Calculated properties

| Compound | Symmetry | Case | expt. | Theory | Remark | Result |
|---|---|---|---|---|---|---|
| In₄P₃Sb | #38 | -0.75% biaxial strain in the (100) plane | - | GGA-PBEsol | without LO-TO splitting | top zone-centre optical mode 310 1/cm |
| TlY₂CsSe₄ | #187 | - | - | HSE06 hybrid DFT | - | ΔEf -1.77 eV/atom |
| NbTaSn₂O₇ | #8 | - | - | r2SCAN meta-GGA | - | density 6.655 g/cm3; mean nearest-neighbour (NN) spacing 1.934 Å; unit cell dimension a 8.096 Å; unit cell dimension b 7.027 Å; cell length c 5.480 Å; conventional unit-cell parameter β 93.85 degrees |
| Cu₃Au₂ | #166 | - | - | GGA-PBEsol | - | intrinsic resistivity at 300 K 6.2 uOhm cm |
| LaIrZn | P-6m2 | - | - | GGA-PBEsol | doubtful | mean carrier speed at the Fermi energy 3.687 10⁵ m/s |
| SnZn₂O₄ | #141 | at 9 GPa | SnZn2O4 (Fd-3m): electronic permittivity 4.06 (film, optical reflectance); SnZn2O4 (Fd-3m) at ambient pressure: refractive index 2 | PBEsol+D3(BJ) | doubtful | orientationally averaged electronic relative permittivity εr,∞ 5.362; orientationally averaged refractive index in the long-wavelength limit 2.316 |
| Li₅YF₈ | #119 | - | - | r2SCAN meta-GGA | doubtful: two programs disagree under PBEsol | computed band-gap energy 8.79 eV |
| delafossite AlAgO₂ | #166 | -0.5% biaxial strain in the (0001) plane | - | r2SCAN meta-GGA | - | strain along the (0001) plane normal 0.133 % |
| MgPb2I6 | C2/m | +1.5% uniaxial strain along [010] | - | rVV10 | - | energy difference ΔE with respect to the unstrained lattice 0.632 meV atom⁻¹; σ_uniaxial (tensile > 0) 0.337 GPa |
| Al₂NiFe | #123 | on the lattice of FePdAl2 | - | MACE-MPA-0 (machine-learned potential) | - | lowest zone-centre optic mode frequency (negative when imaginary) 128.0 1/cm |
| Li₂GeO₃ | #36 | - | volume 10.66 Å³/atom (diffraction) | PET-MAD-S 1.6 (machine-learned potential) | - | cell volume per atom 10.5 A^3/atom |
| Ag5Al | P4/mmm | - | - | r2SCAN meta-GGA | without LO-TO splitting | top zone-centre optical mode 243 1/cm |
| InCu₄Cr | #216 | - | - | GGA-PBEsol | - | ΔEf 0.13 eV/atom |
| Zn₃CdSe₄ | #115 | -0.75% biaxial strain in the (110) plane | - | CHGNet 0.3.0 (machine-learned potential) | - | cell volume per atom 25.0 A^3/atom |
| Hg4CdSeTe4 | R3m | - | - | r2SCAN meta-GGA | - | lowest zone-centre optic mode frequency (negative when imaginary) 15.39 1/cm |
| Zn3Hg2Te5 | R3m | - | - | HSE06 hybrid DFT | - | ΔEf -0.47 eV/atom |
| NbZrCSi | #164 | - | - | r2SCAN meta-GGA | - | ΔEf -0.74 eV/atom |
| Ca₂PSb₂ | #71 | - | - | MACE-MPA-0 (machine-learned potential) | - | lowest zone-centre optic mode frequency (negative when imaginary) 71.37 1/cm |
| Fe₂TlNaSe₄ | #5 | - | - | PBE0 | - | magnetic moment per atom 0.00 μB per atom |
| RuScK₂O₆ | #225 | - | - | DFT-LDA | - | cell volume per atom 12.0 A^3/atom |
| Nb₂Cu₄TlKS₈ | #6 | - | - | r2SCAN meta-GGA | - | orientationally averaged electronic relative permittivity εr,∞ 5.671; orientationally averaged refractive index in the long-wavelength limit 2.381 |
| TiZrW₂N₄ | #156 | - | - | r2SCAN meta-GGA | - | density 11.22 g/cm3; mean nearest-neighbour (NN) spacing 2.132 Å; unit cell dimension a 2.946 Å; cell length c 11.09 Å; mean distance d_avg of the 6 nearest atoms from the W site 2.162 Å |
| TaW3 | P4/mmm | - | - | GGA-PBEsol | without LO-TO splitting | top zone-centre optical mode 219 1/cm |
| BaAg2TiF8 | P2/m | +1.5% biaxial strain in the (100) plane, other dimensions held | - | GGA-PBEsol | - | lowest zone-centre optic mode frequency (negative when imaginary) 37.77 1/cm; orientationally averaged electronic relative permittivity εr,∞ 2.931; orientationally averaged refractive index in the long-wavelength limit 1.712 |